DFT results

| Compound | Symmetry | System | Method | Remark | Result | measured |
|---|---|---|---|---|---|---|
| BeSO4 | I-4 | pressurized to 3 GPa | PET-MAD-S 1.6 (machine-learned potential) | - | isotropic average of the lattice thermal conductivity tensor at room temperature 21.25 W/mK; phonon thermal conductivity perpendicular to the c-axis at room temperature 21.29 W/mK; κ_L,c(300 K) 21.18 W/mK; lattice thermal conductivity (κ_xx + κ_yy + κ_zz)/3 at room temperature with one isotope per element 21.32 W/mK | - |
| B1 ZnO | - | - | PBEsol | - | isotropic average of the lattice thermal conductivity tensor at room temperature 9.630 W/mK; lattice thermal conductivity (κ_xx + κ_yy + κ_zz)/3 at room temperature with one isotope per element 9.756 W/mK | ZnO (P63mc): thermal conductivity = 0.6 W/(cm K) |
| wurtzite BeO | - | - | r2SCAN | - | isotropic average of the lattice thermal conductivity tensor at room temperature 353.9 W/mK; phonon thermal conductivity perpendicular to the c-axis at room temperature 356.1 W/mK; κ_L,c(300 K) 349.7 W/mK; lattice thermal conductivity (κ_xx + κ_yy + κ_zz)/3 at room temperature with one isotope per element 362.1 W/mK | thermal conductivity = 2.2 W/(cm K) (ceramic, 99.5% BeO), thermal conductivity = 370 W/(m K) (bromellite, in the basal plane), thermal conductivity = 2.5 W/(cm K), or 250 W/(m K) (approximate) |
| CoSb3 | Im-3 | at 0.5 GPa | PET-MAD-S 1.6 (machine-learned potential) | - | isotropic average of the lattice thermal conductivity tensor at room temperature 12.02 W/mK; lattice thermal conductivity (κ_xx + κ_yy + κ_zz)/3 at room temperature with one isotope per element 12.13 W/mK | CoSb3 (skutterudite, Im-3) at ambient pressure: thermal conductivity = 5 W/(m K) (300 K) |
| zincblende CdTe | F-43m | - | r2SCAN | - | isotropic average of the lattice thermal conductivity tensor at room temperature 6.499 W/mK; lattice thermal conductivity (κ_xx + κ_yy + κ_zz)/3 at room temperature with one isotope per element 6.639 W/mK | thermal conductivity = 7.5 W/(m K) (300 K) |
| CaAgAsO4 | Cmcm | - | PET-OMat-S (machine-learned potential) | - | isotropic average of the lattice thermal conductivity tensor at room temperature 2.267 W/mK; lattice thermal conductivity (κ_xx + κ_yy + κ_zz)/3 at room temperature with one isotope per element 2.272 W/mK | - |
| CuRbO | I4/mmm | - | PET-OMAD-S (machine-learned potential) | - | isotropic average of the lattice thermal conductivity tensor at room temperature 1.503 W/mK; phonon thermal conductivity perpendicular to the c-axis at room temperature 1.518 W/mK; κ_L,c(300 K) 1.475 W/mK; lattice thermal conductivity (κ_xx + κ_yy + κ_zz)/3 at room temperature with one isotope per element 1.507 W/mK | - |
| rock-salt GaN | Fm-3m | +2% uniaxial strain along [001] | PBEsol | doubtful: two programs disagree under PBEsol | isotropic average of the lattice thermal conductivity tensor at room temperature 7.174 W/mK; κ_L,c(300 K) 6.946 W/mK; lattice thermal conductivity (κ_xx + κ_yy + κ_zz)/3 at room temperature with one isotope per element 7.206 W/mK | unstrained GaN (P63mc): thermal conductivity = 200 W/(m K) (along c); unstrained GaN (wurtzite, P63mc): thermal conductivity = 2.25 W/(cm K) (300 K) |
| CdSeO4 | Pmn21 | - | PET-OMat-S (machine-learned potential) | - | isotropic average of the lattice thermal conductivity tensor at room temperature 1.372 W/mK; lattice thermal conductivity (κ_xx + κ_yy + κ_zz)/3 at room temperature with one isotope per element 1.377 W/mK | - |
| rhombohedral BaTiO3 | R3m | - | PBEsol | - | isotropic average of the lattice thermal conductivity tensor at room temperature 6.297 W/mK; phonon thermal conductivity perpendicular to the c-axis at room temperature 6.413 W/mK; κ_L,c(300 K) 6.064 W/mK; lattice thermal conductivity (κ_xx + κ_yy + κ_zz)/3 at room temperature with one isotope per element 6.322 W/mK | BaTiO3 (P4mm): thermal conductivity = 3 W/(m K) (ceramic), thermal conductivity = 5.5 W/(m K) (in the basal plane, 300 K, steady state), thermal conductivity = 4 W/(m K) (along c, 300 K, steady state) |
| AgGaSe2 | P-4m2 | - | PET-OMat-S (machine-learned potential) | - | isotropic average of the lattice thermal conductivity tensor at room temperature 2.009 W/mK; phonon thermal conductivity perpendicular to the c-axis at room temperature 2.230 W/mK; κ_L,c(300 K) 1.568 W/mK; lattice thermal conductivity (κ_xx + κ_yy + κ_zz)/3 at room temperature with one isotope per element 2.022 W/mK | AgGaSe2 (I-42d): thermal conductivity = 1.1 W/(m K) (single crystal, in the basal plane), thermal conductivity = 1 W/(m K) (single crystal, along c); AgGaSe2 (chalcopyrite, I-42d): thermal conductivity = 1 W/(m K) |
| HfGeO4 | I41/amd | - | r2SCAN | - | isotropic average of the lattice thermal conductivity tensor at room temperature 13.32 W/mK; phonon thermal conductivity perpendicular to the c-axis at room temperature 12.71 W/mK; κ_L,c(300 K) 14.55 W/mK; lattice thermal conductivity (κ_xx + κ_yy + κ_zz)/3 at room temperature with one isotope per element 13.42 W/mK | - |